AlB2-type VB₂ (P6/mmm, No. 191)
functional: PET-MAD-S 1.6 (machine-learned potential)
mean atomic volume: 7.7 A^3/atom
experiment: volume = 7.82 Å³/atom (diffraction)

GdVO₄ (P4/nbm, No. 125), [110] axis strained uniaxially by -1%
functional: DFT (PBEsol)
maximum local spin moment: 6.882 μ_B
E_strained − E_unstrained: 0.519 meV per atom
uniaxial stress (tension positive): -1.407 GPa

RbLi₂Sb (R3m, No. 160)
functional: PET-OMat-S (machine-learned potential)
c11: 48.76 GPa
c12: 8.32 GPa
c13: 1.09 GPa
c33: 30.20 GPa
c44: 0.31 GPa

YInSc₂B₂N₆ (Cm, No. 8)
functional: DFT (r2SCAN)
remark: doubtful
average high-frequency dielectric constant: 7.143
long-wavelength index of refraction (isotropic average): 2.673